DFT results

According to rSCAN, TaNiSi2 [Pmn21] (remark: doubtful: it includes the strain energy of another functional's geometry) has a heat of formation of -0.29 eV per atom.
At the RPBE level, InBiF4 [Cmmm] shows a heat of formation of -2.19 eV per atom.
At the SevenNet-0+D3(BJ) (machine-learned potential) level, BiInO3 [R-3] shows a heat of formation of -1.48 eV per atom.
According to DFT-LDA, MnFeBr6 [R3] (remark: doubtful: it includes the strain energy of another functional's geometry) has a heat of formation of -0.90 eV per atom.
According to DFT (r2SCAN), RuCoIrSi6 [Imm2] (remark: doubtful: it includes the strain energy of another functional's geometry) has a heat of formation of -0.43 eV per atom.
In experiments on CaSO4 (Cmcm), the formation enthalpy is -1434 kJ/mol (high-temperature oxide melt solution calorimetry). According to DFT-LDA, anhydrite (calcium sulfate) (remark: doubtful: it includes the strain energy of another functional's geometry) has a heat of formation of -2.58 eV per atom.
According to DFT (PBEsol), Al2GaB2As5 [Imm2] has a heat of formation of -0.08 eV per atom.
According to DFT (PBE), AlLaK2Te4 [C2/m] has a heat of formation of -1.03 eV per atom.
According to LAK, B4Ge [R-3m] has a heat of formation of 0.38 eV per atom.
According to MACE-MPA-0 (machine-learned potential), Ga3PAs2 [Cc] has a heat of formation of -0.38 eV per atom.
According to DFT-LDA, MnNi [P4/mmm] (remark: doubtful: the run may have ended in a false, metastable or unconverged electronic or spin state) has a heat of formation of -0.01 eV per atom.
According to MACE-MPA-0 (machine-learned potential), alpha-cesium lead bromide has a heat of formation of -1.46 eV per atom.
At the revTPSS level, PdPt2Ni9 [P4/mmm] (remark: doubtful: it includes the strain energy of another functional's geometry) shows a heat of formation of -0.01 eV per atom.
According to PET-OMat-S (machine-learned potential), SnZrGe3SiN8 [Pm] has a heat of formation of -0.34 eV per atom.
According to DFT (PBEsol), Li10LaBa [Pmmm] has a heat of formation of 0.12 eV per atom.
At the DFT (PBE) level, TaAgCs2S4 [Fddd] shows a heat of formation of -1.11 eV per atom.
According to DFT-LDA, MgSn3O4 [P4mm] (remark: doubtful: it includes the strain energy of another functional's geometry) has a heat of formation of -1.58 eV per atom.
According to DFT (PBE), AlYN2 [Ima2] has a heat of formation of -1.19 eV per atom.
At the DFT (r2SCAN) level, Zr2SiGe [C2/m] shows a heat of formation of -0.61 eV per atom.
According to DFT (PBEsol), Hg4S2SeTe [P3m1] has a heat of formation of -0.18 eV per atom.
At the SCAN level, LiCsO [P63/mmc] shows a heat of formation of -1.39 eV per atom.
According to DFT (r2SCAN), ordered Sn0.5Ge0.5O2 [Cmmm] has a heat of formation of -1.86 eV per atom.
According to DFT-LDA, LaH2F [P6/mmm] has a heat of formation of -1.72 eV per atom.
According to BLYP, BaCd2PAs [P4mm] (remark: doubtful: it includes the strain energy of another functional's geometry) has a heat of formation of -0.61 eV per atom.